Simulation summary

PET-MAD-S 1.6 (machine-learned potential) predicts that PtCu2 in P-3m1 (remark: without LO-TO splitting) has an ω_max(Γ) of 241 1/cm.

DFT-PBEsol predicts that Li2AuP in P6_3/mmc (-1.2% biaxial strain parallel to (0001)) (remark: without LO-TO splitting) has an ω_max(Γ) of 432 1/cm.

GFN1-xTB (tight binding) predicts that HfSi5N8 in I-4 (remark: without LO-TO splitting) has an ω_max(Γ) of 855 1/cm.

In experiments on unstrained Ge (diamond, Fd-3m), the highest zone-centre phonon is 300.7 cm⁻¹ (single crystal, 298 K, Raman scattering). PET-MAD-S 1.6 (machine-learned potential) gives 4H-Ge (-1.5% biaxial strain parallel to (10-10)) (remark: without LO-TO splitting) an ω_max(Γ) of 298 1/cm.

DFT-PBE gives SnSi3O8 in C2 (remark: without LO-TO splitting) an ω_max(Γ) of 1156 1/cm.

DFT-PBEsol gives cubic perovskite PbSnO3 (remark: without LO-TO splitting) an ω_max(Γ) of 677 1/cm.

When MoS2 (P63/mmc) at ambient pressure is measured, the highest zone-centre phonon is 470 cm⁻¹ (300 K, infrared reflectivity). GFN1-xTB (tight binding) gives 3R-MoS2 (pressure: 6 GPa) (remark: without LO-TO splitting) an ω_max(Γ) of 423 1/cm.

DFT-PBE gives Ta2S5 in C2/m (remark: without LO-TO splitting) an ω_max(Γ) of 490 1/cm.

DFT-PBEsol predicts that Mg4SnSiO8 in P3m1 (on the lattice of Mg4GeSiO8) (remark: without LO-TO splitting) has an ω_max(Γ) of 951 1/cm.

PET-OMat-S (machine-learned potential) predicts that GaY3N4 in P-43m (remark: without LO-TO splitting) has an ω_max(Γ) of 569 1/cm.

PET-OMat-S (machine-learned potential) gives VSiC2 in P3m1 (remark: without LO-TO splitting) an ω_max(Γ) of 826 1/cm.

DFT-PBEsol predicts that Hg2SeTe in R3m (remark: without LO-TO splitting) has an ω_max(Γ) of 161 1/cm.

SevenNet-l3i5 (machine-learned potential) predicts that CsVBr3 in P63/mmc (+4.5% biaxial strain in the (10-10) plane) (remark: not the ground state; without LO-TO splitting) has an ω_max(Γ) of 209 1/cm.

DFT-PBEsol predicts that GaLuO3 in R-3 (remark: without LO-TO splitting) has an ω_max(Γ) of 643 1/cm.

PET-MAD-S 1.6+D3(BJ) (machine-learned potential) gives CuAlSSe in Cc (remark: without LO-TO splitting) an ω_max(Γ) of 432 1/cm.

Stillinger-Weber (force field) predicts that Cd2HgS2Se in Imm2 (remark: without LO-TO splitting) has an ω_max(Γ) of 368 1/cm.

DFT-PBEsol gives Mg2AgCd in Fm-3m (remark: without LO-TO splitting) an ω_max(Γ) of 225 1/cm.

DFT-r2SCAN gives Cd4S3Se in Pmm2 (remark: without LO-TO splitting) an ω_max(Γ) of 288 1/cm.

Experiment gives unstrained Si3N4 (P31c) a highest zone-centre phonon of 1034 cm⁻¹ (powder, Raman spectroscopy at room temperature). DFT-PBEsol predicts that alpha-Si3N4 (-2.4% biaxial strain parallel to (0001)) (remark: without LO-TO splitting) has an ω_max(Γ) of 1055 1/cm.

DFT-PBE predicts that LiAg2Al in P4/mmm (+1% biaxial strain parallel to (001)) (remark: without LO-TO splitting) has an ω_max(Γ) of 351 1/cm.

RPBE gives GeS in R3m (-1.5% biaxial strain in the (0001) plane) (remark: doubtful: it relaxed to a cell whose proportions differ from the given one's by over 8%; without LO-TO splitting) an ω_max(Γ) of 241 1/cm.

PET-OMAD-S (machine-learned potential) gives Ru5CuAl6 in Cmmm (remark: without LO-TO splitting) an ω_max(Γ) of 388 1/cm.

DFT (LDA) gives CuAl in P-6m2 (remark: without LO-TO splitting) an ω_max(Γ) of 320 1/cm.

SevenNet-0 (machine-learned potential) gives IrPtAl2 in P4/mmm (+1% biaxial strain in the (001) plane) (remark: without LO-TO splitting) an ω_max(Γ) of 384 1/cm.

PET-OMAD-S (machine-learned potential) gives WMoSi4 in Cmmm (-3% biaxial strain in the (100) plane) (remark: without LO-TO splitting) an ω_max(Γ) of 474 1/cm.

r2SCAN+rVV10 gives PtSiCSn in R3m (pressure: 8 GPa) (remark: without LO-TO splitting) an ω_max(Γ) of 812 1/cm.

In the lab, NbP (I41md) shows a highest zone-centre phonon of 389.2 cm⁻¹ (non-centrosymmetric body-centred tetragonal (NbAs type), single crystal, 300 K, polarized micro-Raman). PET-OMat-S (machine-learned potential) gives NbP in I4_1md (remark: without LO-TO splitting) an ω_max(Γ) of 365 1/cm.

DFT-PBEsol gives Sc3InAl2N6 in P3m1 (pressure: 4 GPa) (remark: without LO-TO splitting) an ω_max(Γ) of 714 1/cm.

Measurements on unstrained InSb (F-43m) find a highest zone-centre phonon of 184.8 cm⁻¹. DFT-PBE predicts that wurtzite InSb (+2.4% biaxial strain parallel to (11-20)) (remark: without LO-TO splitting) has an ω_max(Γ) of 163 1/cm.

GFN1-xTB (tight binding) predicts that GeSi7 in P-43m (-2.4% biaxial strain parallel to (001)) (remark: without LO-TO splitting) has an ω_max(Γ) of 463 1/cm.

DFT-r2SCAN predicts that L10 CoNi (remark: without LO-TO splitting) has an ω_max(Γ) of 277 1/cm.

PET-OMat-S (machine-learned potential) gives PtCuAl in P3m1 (remark: without LO-TO splitting) an ω_max(Γ) of 333 1/cm.